Simulation summary

PBE+D3(BJ) run on Sn2HfS6 in P-3m1 finished: V/N = 22 Å³ per atom
GFN1-xTB (tight binding) run on Ga4PAs2Sb in R3m finished: lowest Γ-point phonon frequency excluding acoustic modes (imaginary reported as negative) = 26.24 1/cm
r²SCAN run on AgCuS (silver copper sulfide) in Cmcm, -2.4% axial strain in the [100] direction finished: strain energy = 2.182 meV atom⁻¹, uniaxial tensile stress (negative in compression) = -1.618 GPa
PBE run on ordered AlP0.5As0.5 in Cm, in the unit cell of Ga2PAs finished: calculated direct gap Eg,dir = 1.752 eV
PBEsol run on MnCoS in P4/nmm finished: net magnetic moment μ = 1.3 μB per atom
MACE-MPA-0 (machine-learned potential) run on In3N2Sb in Imm2 finished: V/N = 21 Å³ per atom
PBEsol run on Sc3CoC4 in Immm, +1.5% isotropic strain within the (001) plane finished: density of states N(E) averaged over approximately EF ± 0.2 eV = 0.399 states/eV per atom, strain energy = 6.081 meV atom⁻¹, mean in-plane stress (negative in compression) = 5.969 GPa
PBEsol run on B1 calcium sulfide finished: V/N = 22 Å³ per atom; vs expt.: volume 23.03 Å³/atom (diffraction)
PBE run on Sr2ZrPbO6 in P4/mmm (remark: without LO-TO splitting) finished: maximum zone-center phonon frequency (no LO-TO splitting) = 748 1/cm
LDA run on Ga4Sb2AsP in P-42m (remark: doubtful: it includes the strain energy of another functional's geometry) finished: E_form = -0.2 eV/atom
PET-OMat-S (machine-learned potential) run on ordered Hf0.5Zr0.5N in C2/m finished: shear modulus (VRH average) = 140.2 GPa, Hill-averaged Young's modulus = 351.2 GPa, isotropic Poisson ratio (VRH) = 0.252, polycrystalline longitudinal sound velocity = 6.395 km/s, aggregate shear-wave velocity VS = 3.680 km/s, ΘD (elastic) = 532.4 K
r²SCAN+rVV10 run on MnCrAl2 in Fm-3m, in the unit cell of MnCrGa2 finished: density of states N(E) averaged over approximately EF ± 0.2 eV = 0.383 states/eV per atom, mean carrier speed at the Fermi energy = 4.560 10⁵ m/s, spin polarization near the Fermi level = -65.96 %, highest spin moment of any atom = 2.454 μB
PBE+D3(BJ) run on VPtS4 in P2/m, in the unit cell of VPtSe4 finished: density of states N(E) averaged over approximately EF ± 0.2 eV = 0.469 states/eV per atom, spin polarization near the Fermi level = 70.62 %, highest spin moment of any atom = 1.222 μB
rVV10 run on Pb2Si4CGe5 in P3m1, under an applied pressure of 6 GPa finished: V/N = 21 Å³ per atom
EAM (force field) run on PtAg in P-6m2, +0.75% uniaxial strain along [0001] finished: V/N = 16 Å³ per atom
PBE+D3(BJ) run on Ba2AgO6I in Fm-3m, under an applied pressure of 9 GPa finished: V/N = 14 Å³ per atom
PET-OMAD-S (machine-learned potential) run on HfZr2CN2 in C2 finished: V/N = 12 Å³ per atom
PBEsol run on BaSrHfSnO6 in P4/nmm finished: K0 = 165 GPa
PET-OMat-S (machine-learned potential) run on CoPdGeSi in P4mm finished: K0 = 156 GPa
GFN1-xTB (tight binding) run on ordered W0.5Mo0.5Se2 in P-6m2 (remark: doubtful: it relaxed to a cell whose proportions differ from the given one's by over 8%) finished: V/N = 19 Å³ per atom
TPSS run on InSbSe3 in R3m (remark: doubtful: it includes the strain energy of another functional's geometry) finished: E_form = -0.4 eV/atom
HSE06 run on Cr2Te3 (chromium(III) telluride) in R-3, +2.4% axial strain in the [0001] direction finished: calculated energy band gap = 0.0 eV
MACE-MPA-0 (machine-learned potential) run on willemite-II Si3N4 in I-43d, -1.5% biaxial strain in the (001) plane finished: strain energy = 5.101 meV atom⁻¹, mean in-plane stress (negative in compression) = -5.549 GPa
revTPSS run on PtGe2 in Cmce (remark: doubtful: it includes the strain energy of another functional's geometry) finished: E_form = -0.4 eV/atom
PBEsol run on CO2 (carbon dioxide) in I-42d (remark: without LO-TO splitting) finished: maximum zone-center phonon frequency (no LO-TO splitting) = 1089 1/cm; vs expt.: CO2 (alpha-CO2 (cubic), Pa-3): highest zone-centre phonon 2344 cm⁻¹ (film, 65 K, infrared transmission spectroscopy)
LDA run on Pt2Mo-type VNi2 in Immm, -1% isotropic strain within the (100) plane finished: V/N = 11 Å³ per atom; vs expt.: unstrained VNi2 (Immm): volume 11.57 Å³/atom (diffraction)
rev-vdW-DF2 run on WMoSTe3 in P3m1, +2% axial strain in the [11-20] direction finished: V/N = 24 Å³ per atom
PBE+D3 run on Ca5OS4 in I4/mmm finished: V/N = 21 Å³ per atom
PBEsol run on Rb2SBr3I3 in R3m finished: lattice parameter a = 7.634 Å, c-axis lattice parameter = 18.39 Å, ρ = 4.419 g/cc, mean nearest-neighbor separation = 2.850 Å, shortest I nearest-neighbour distance = 2.668 Å, largest I–ligand distance in the first coordination shell = 2.668 Å
PBEsol run on Fe3Co2 in Fmmm, +2% (100) biaxial strain, out-of-plane dimension fixed finished: density of states N(E) averaged over approximately EF ± 0.2 eV = 1.093 states/eV per atom, spin polarization near the Fermi level = -46.83 %, highest spin moment of any atom = 2.482 μB, strain energy = 10.34 meV atom⁻¹, mean in-plane stress (negative in compression) = 7.999 GPa
PBE run on Bi2Te3 (bismuth telluride), 2D form, +2% equibiaxial in-plane strain finished: ionization potential = 5.5 eV
WC run on LuGaAl2O6 in R3 finished: calculated direct gap Eg,dir = 3.692 eV